First-principles data

Experiment gives Mn2Ga5 (P4/mbm) at ambient pressure a saturation moment per atom of 0.3871 μB (magnetisation measurement).
Task: estimate the LDA result for Mn2Ga5 (P4/mbm) (at 12 GPa).
Answer: net spin moment 0.47 μB per atom

Task: estimate the HSE06 result for RuAsTe (No. 4) (remark: doubtful: it includes the strain energy of another functional's geometry).
Answer: E<sub>f</sub> -0.54 eV atom⁻¹

Q: What does BEEF-vdW give for FePd4Ni4 (I4/mmm) (+3% biaxial strain in the (110) plane)?
A: The electronic DOS in a window of about ±0.2 eV centered on the Fermi energy is 1.056 states/eV per atom, the spin polarisation near the Fermi level is -72.19 % and the largest on-site spin moment is 3.163 Bohr magnetons.

Task: estimate the r2SCAN result for RuNi3Al4 (P4/mmm).
Answer: electronic DOS in a window of about ±0.2 eV centered on the Fermi energy 0.355 states/eV per atom, Hill shear modulus 102.8 GPa, VRH Young's modulus 260.8 GPa, C<sub>11</sub> 288.6 GPa, C<sub>12</sub> 132.7 GPa and C<sub>13</sub> 143.7 GPa

Q: What does TM give for WCr<sub>2</sub>PtP (No. 123)?
A: The E<sub>f</sub> is 0.64 eV atom⁻¹.

Task: estimate the PET-MAD-S 1.6 (machine-learned potential) result for Sc<sub>3</sub>VC<sub>2</sub>P<sub>2</sub> (No. 164).
Answer: incompressibility 140 GPa

Task: estimate the r2SCAN+rVV10 result for Cd<sub>4</sub>ZnS<sub>4</sub>Se (No. 160).
Answer: theoretical E<sub>g</sub>^dir 1.490 eV

Q: What does r2SCAN give for GaVSe<sub>4</sub> (No. 30) (remark: doubtful: the average over energy may be far from the value at the Fermi level itself, and can even change the other way)?
A: The electronic DOS in a window of about ±0.4 eV centered on the Fermi energy is 0.535 states/eV per atom.

Q: What does rigid-ion Morse (force field) give for CaGe<sub>4</sub>O<sub>9</sub> (No. 5) (+0.5% equibiaxial strain in (010))?
A: The energy relative to the unstrained structure is 0.444 meV atom⁻¹ and the average in-plane normal stress (+ tensile, − compressive) is 1.143 GPa.

Task: estimate the PET-MAD-S 1.6+D3(BJ) (machine-learned potential) result for W<sub>2</sub>S<sub>3</sub>Se (No. 160) (-3.6% equibiaxial strain in (0001)).
Answer: energy relative to the unstrained structure 45.70 meV atom⁻¹ and average in-plane normal stress (+ tensile, − compressive) -11.25 GPa

Q: What does PET-MAD-S 1.6 (machine-learned potential) give for CuInSb (No. 107) (remark: doubtful: it includes the strain energy of another functional's geometry)?
A: The E<sub>f</sub> is 0.19 eV atom⁻¹.

Q: What does PET-OMat-S (machine-learned potential) give for L12 ScIr<sub>3</sub>?
A: The Hill shear modulus is 106.0 GPa, the VRH Young's modulus is 273.9 GPa, the C<sub>11</sub> is 309.6 GPa, the C<sub>12</sub> is 173.6 GPa, the C<sub>44</sub> is 142.8 GPa and the Poisson's ratio (Voigt–Reuss–Hill average) is 0.291.

Task: estimate the r2SCAN result for V4Ir4Zn3Cu (I4mm).
Answer: volume per atom 13.5 Å3/atom

Q: What does BEEF-vdW give for ScNi<sub>2</sub>InN (No. 123)?
A: The incompressibility is 125 GPa.

Q: What does LAK give for Co<sub>7</sub>Sn (No. 225) (under uniaxial strain of +1.6% in the [110] direction) (remark: doubtful)?
A: The energy relative to the unstrained structure is 0.747 meV atom⁻¹ and the applied uniaxial stress (σ > 0 for tension) is 1.496 GPa.

Q: What does r2SCAN give for Sr<sub>3</sub>PtIn<sub>3</sub>Sn<sub>2</sub> (No. 189) (under uniaxial strain of -0.5% in the [0001] direction)?
A: The lattice constant a is 7.829 angstrom, the unit cell dimension c is 4.706 angstrom, the D<sub>calc</sub> is 6.912 g/cm³, the average nearest-neighbour interatomic distance is 3.059 angstrom, the shortest Pt–neighbor distance in the first coordination shell is 2.960 angstrom and the longest Pt bond length in the first coordination shell is 3.164 angstrom.